First-principles data

Q: What does r2SCAN+U give for InFe₂O₄ [Cm, monoclinic]?
A: The V/N is 12 Å³/atom.

Task: estimate the r2SCAN+U+rVV10 result for CoSb₂S₂O₄F₁₂ [P1̄, triclinic].
Answer: V/N 15 Å³/atom
Measurements on it find a volume of 15.64 Å³/atom (diffraction).

Q: What does HSE06 give for Zr₂GeN₄ [Pnma, orthorhombic]?
A: The V/N is 13 Å³/atom.

Q: What does r2SCAN+U give for NiGe2O5 [P-1]?
A: The V/N is 10 Å³/atom.

Q: What does HSE06 give for lithium scandate (LiScO₂) [I4₁/amd, tetragonal]?
A: The V/N is 10 Å³/atom.

Q: What does r2SCAN+rVV10 give for CuAg₂SeO₄ [Fmmm, orthorhombic]?
A: The V/N is 13 Å³/atom.

Q: What does r²SCAN give for Fe₃VScLu [P6₃mc, hexagonal]?
A: The V/N is 16 Å³/atom.

Task: estimate the r²SCAN result for Si₃B₄ [P1̄, triclinic].
Answer: V/N 12 Å³/atom

Task: estimate the r²SCAN result for ZrAu₂PtO₅ [P1̄, triclinic].
Answer: V/N 13 Å³/atom

Task: estimate the r2SCAN+rVV10 result for silicon monoselenide (SiSe) [C2/m, monoclinic].
Answer: V/N 26 Å³/atom

Q: What does r²SCAN give for PdFe₅ [P4/nmm, tetragonal]?
A: The V/N is 12 Å³/atom.

Q: What does r²SCAN give for VBN₂ [R3m, rhombohedral]?
A: The V/N is 7 Å³/atom.

Q: What does r²SCAN give for GaSc₂N₃ [P3m1, trigonal] (no spin)?
A: The V/N is 11 Å³/atom.

Task: estimate the r2SCAN+rVV10 result for Au₃V [Pm3̄m, cubic].
Answer: V/N 17 Å³/atom

Task: estimate the PBEsol result for Mg3W7N12 [P-31m].
Answer: V/N 10 Å³/atom

Q: What does r²SCAN give for Mn₃Ti₃GeSi₂ [Pnma, orthorhombic]?
A: The V/N is 14 Å³/atom.

Task: estimate the r2SCAN+rVV10 result for LiRbGe₂Te₃ [P6₃/m, hexagonal] (no spin).
Answer: V/N 34 Å³/atom

Task: estimate the r²SCAN result for ScLaSr₃N₄ [P2₁/c, monoclinic].
Answer: V/N 19 Å³/atom

Q: What does r²SCAN give for ZnPdIrRuNiY [P4/nmm, tetragonal]?
A: The V/N is 16 Å³/atom.

Q: What does r2SCAN+rVV10 give for GaPt₂Se₅F [P1̄, triclinic]?
A: The V/N is 20 Å³/atom.

Task: estimate the r2SCAN+rVV10 result for ZrCr₂ZnSe₆ [Imma, orthorhombic].
Answer: V/N 22 Å³/atom

Task: estimate the r²SCAN result for ZnAl2Se4 [I41/a].
Answer: V/N 29 Å³/atom
Measurements on ZnAl2Se4 (I-4) find a volume of 23.58 Å³/atom (diffraction).

Task: estimate the r²SCAN result for LuB3O6 [Ibam].
Answer: V/N 10 Å³/atom

Q: What does r2SCAN+rVV10 give for niobium phosphide (NbP) [P6̄m2, hexagonal]?
A: The V/N is 16 Å³/atom.

Q: What does r2SCAN+rVV10 give for Zn₃Sb₂P₄ [R3̄m, rhombohedral]?
A: The V/N is 23 Å³/atom.

Q: What does r²SCAN give for AlPO4 [P42/m]?
A: The V/N is 16 Å³/atom.
Experimentally, AlPO4 (P3121) has a volume of 12.86 Å³/atom (diffraction).

Task: estimate the HSE06 result for CoLi₂O₂ [P3̄m1, trigonal].
Answer: V/N 8 Å³/atom

Task: estimate the r²SCAN result for Al₃C [P3̄m1, trigonal].
Answer: V/N 13 Å³/atom

Q: What does r²SCAN give for Zr₂SiO₆ [P2₁/c, monoclinic]?
A: The V/N is 11 Å³/atom.

Q: What does r2SCAN+rVV10 give for CuZnCoFeS4 [P-421m]?
A: The V/N is 18 Å³/atom.

Q: What does r2SCAN+U+rVV10 give for Nb₂FeO₇ [P1̄, triclinic]?
A: The V/N is 12 Å³/atom.

Q: What does r²SCAN give for GaAgY₂ [P2₁/m, monoclinic]?
A: The V/N is 24 Å³/atom.